PBEsol gives the layered Ruddlesden-Popper perovskite Sr₅Ti₄O₁₃ ((001) film at -0.5% biaxial strain, space group Ccce, the ideal Ruddlesden-Popper cell's axes a ≤ b) (remark: not checked against measurements) a unit-cell edge length a of 3.866 angstrom, a cell length b of 3.866 angstrom, a cell length c of 35.953 angstrom, a V_cell/Z of 268.73 Å3 and a mean interoctahedral B–X–B bond angle of 174.6 °.
LDA predicts that zinc blende GaN with Ca on 16.7% of the cation sites and Ta on 8.33% of the cation sites (stress-free, one quasi-random Ga36Ca8Ta4N48 cell) (remark: not checked against measurements) has a unit-cell edge length a of 4.599 angstrom.
r2SCAN gives Y-doped wurtzite AlN with Y on 8.33% of cation sites ((0001) growth plane, -1% biaxial strain, disorder represented by a single quasi-random Al₄₄Y₄N₄₈ supercell) (remark: not checked against measurements) a unit-cell edge length a of 3.138 angstrom and a c-axis length of 5.062 angstrom.
r2SCAN predicts that wurtzite AlN with Sc on 41.7% of the cation sites ((0001) film at +1% biaxial strain, one quasi-random Al28Sc20N48 cell) (remark: not checked against measurements) has a unit-cell edge length a of 3.340 angstrom and a c-axis length of 4.924 angstrom.
r2SCAN+rVV10 predicts that polar Pca2₁ HfO₂ containing Sr on 3.12% of cation sites together with compensating O-site vacancies on 1.56% of O sites ((111) growth plane, +2% biaxial strain, disorder represented by a single quasi-random Hf₃₁SrO₆₃ supercell) (remark: not checked against measurements) has a unit-cell edge length a of 5.290 angstrom, a b-axis length of 5.065 angstrom and a c-axis length of 5.099 angstrom.
r2SCAN predicts that wurtzite Al0.75Sc0.25N with O on 6.25% of the anion sites and compensating vacancies on 2.08% of the cation sites ((0001) film at -3% biaxial strain, one quasi-random Al35Sc12N45O3 cell) (remark: not checked against measurements) has a unit-cell edge length a of 3.128 angstrom and a c-axis length of 5.143 angstrom.
r2SCAN+rVV10 predicts that wurtzite GaN with Sc on 29.2% of the cation sites (stress-free, one quasi-random Ga34Sc14N48 cell) has a unit-cell edge length a of 3.282 angstrom and a c-axis length of 5.195 angstrom.
r2SCAN+rVV10 predicts that Lu-doped wurtzite GaN with Lu on 33.3% of cation sites ((0001) growth plane, +1% biaxial strain, disorder represented by a single quasi-random Ga₃₂Lu₁₆N₄₈ supercell) (remark: not checked against measurements) has a unit-cell edge length a of 3.391 angstrom and a c-axis length of 5.205 angstrom.
PBEsol predicts that indium-doped GaN, hexagonal BN-like polymorph with planarity enforced, 33.3% cation-site doping (epitaxial constraint: wurtzite-phase (0001), biaxial strain +1%, single quasirandom configuration, Ga₃₂In₁₆N₄₈) (remark: not checked against measurements) has a unit-cell edge length a of 3.332 angstrom and a c-axis length of 5.174 angstrom.
r2SCAN gives lanthanum- and gadolinium-doped Pca2_1 HfO₂ with the two dopants on 3.12% and 3.12% of the cation sites respectively and 1.56% of the O sites vacant for charge compensation (cell and ions relaxed to zero stress, single Hf₃₀LaGdO₆₃ SQS cell) (remark: not checked against measurements) a unit-cell edge length a of 5.269 angstrom, a b-axis length of 5.050 angstrom and a c-axis length of 5.096 angstrom.
r2SCAN+rVV10 gives wurtzite-type AlN with zinc substituted on 4.17% and tin on 4.17% of the cation sites (cell and ions relaxed to zero stress, single Al₄₄Zn₂Sn₂N₄₈ SQS cell) (remark: not checked against measurements) a unit-cell edge length a of 3.125 angstrom and a c-axis length of 5.014 angstrom.
LDA predicts that scandium-doped GaN, hexagonal BN-like polymorph with planarity enforced, 66.7% cation-site doping (cell and ions relaxed to zero stress, single Sc₃₂Ga₁₆N₄₈ SQS cell) has a unit-cell edge length a of 3.549 angstrom and a c-axis length of 4.432 angstrom.
PBEsol gives rock salt Al0.67Sc0.33N with B on 12.5% of the cation sites (stress-free, one quasi-random Al26Sc16B6N48 cell) (remark: not checked against measurements) a unit-cell edge length a of 4.224 angstrom.
LDA gives wurtzite Al0.67Sc0.33N with La on 16.7% of the cation sites (stress-free, one quasi-random Al24Sc16La8N48 cell) (remark: not checked against measurements) a unit-cell edge length a of 3.392 angstrom and a c-axis length of 5.082 angstrom.
PBEsol predicts that perovskite SrTiO3 with 2 In for Ti and 1 O vacancy in 8 formula units (lowest arrangement found, stress-free, space group P1, pseudocubic axes a ≤ b ≤ c) (remark: not checked against measurements) has a unit-cell edge length a of 3.907 angstrom, a cell length b of 3.942 angstrom, a cell length c of 4.000 angstrom, a V_cell/Z of 61.60 Å3, a mean interoctahedral B–X–B bond angle of 165.2 ° and a max. cell-angle deviation from 90° of 0.3 °.
PBEsol predicts that zinc blende GaN co-doped with 16.7% Mg and 16.7% Ti on the cation sites (cell and ions relaxed to zero stress, single Ga₃₂Mg₈Ti₈N₄₈ SQS cell) (remark: not checked against measurements) has a unit-cell edge length a of 4.544 angstrom.
r2SCAN gives sphalerite-type GaN with Sc occupying 12.5% of the cation sublattice (cell and ions relaxed to zero stress, single Ga₄₂Sc₆N₄₈ SQS cell) a unit-cell edge length a of 4.546 angstrom.
r2SCAN gives wurtzite-type AlN with magnesium substituted on 16.7% and silicon on 16.7% of the cation sites ((0001) growth plane, -3% biaxial strain, disorder represented by a single quasi-random Al₃₂Mg₈Si₈N₄₈ supercell) (remark: not checked against measurements) a unit-cell edge length a of 3.027 angstrom and a c-axis length of 5.074 angstrom.
r2SCAN+rVV10 predicts that ZrO₂:(Al,Ta) in the polar Pca2₁ phase, on 12.5% and 12.5% of cation sites respectively (cell and ions relaxed to zero stress, single Zr₂₄Al₄Ta₄O₆₄ SQS cell) (remark: not checked against measurements) has a unit-cell edge length a of 5.304 angstrom, a b-axis length of 4.975 angstrom and a c-axis length of 5.040 angstrom.
r2SCAN+rVV10 gives a perovskite cell of 4 SrTiO₃ units with co-substitution of 1 Sr by La and 1 Ti by Al (lowest arrangement found, (001) film clamped to the lattice of SrRuO3, space group P1, pseudocubic axes a ≤ b) (remark: not checked against measurements; for one orientation of the dopants) a unit-cell edge length a of 3.910 angstrom, a cell length b of 3.910 angstrom, a cell length c of 3.842 angstrom, a V_cell/Z of 58.72 Å3, a mean interoctahedral B–X–B bond angle of 170.6 ° and a max. cell-angle deviation from 90° of 0.1 °.
HSE06 predicts that Gd-doped wurtzite AlN with Gd on 4.17% of cation sites (cell and ions relaxed to zero stress, single Al₄₆Gd₂N₄₈ SQS cell) (remark: not checked against measurements) has a unit-cell edge length a of 3.136 angstrom and a c-axis length of 5.005 angstrom.
PBEsol predicts that h-BN-like bulk Al₀.₆₇Sc₀.₃₃N (layers kept flat) with 8.33% cation-site Ca and 8.33% anion-site O substitution (cell and ions relaxed to zero stress, single Al₂₈Sc₁₆Ca₄N₄₄O₄ SQS cell) (remark: not checked against measurements) has a unit-cell edge length a of 3.477 angstrom and a c-axis length of 4.354 angstrom.
PBEsol predicts that Al₀.₇₅Sc₀.₂₅N (wurtzite), Si content 12.5% of cation sites, compensating cation vacancies 4.17% of cation sites (cell and ions relaxed to zero stress, single Al₂₈Sc₁₂Si₆N₄₈ SQS cell) (remark: not checked against measurements) has a unit-cell edge length a of 3.229 angstrom and a c-axis length of 4.906 angstrom.
PBEsol predicts that Heusler ScCu2In in Fm-3m has a lattice parameter along the a axis of 6.3172 angstrom. Measurements on it find a = 6.362 Å (diffraction).